We ran r2SCAN+rVV10 on LaAlO3 (Imma) and found that its atomic volume is 11 Å^3/atom. Experimentally, LaAlO3 (Pm-3m) has a volume of 11.08 Å³/atom (diffraction).
We ran SevenNet-0 (machine-learned potential) on B2 CoSi and found that its atomic volume is 11 Å^3/atom.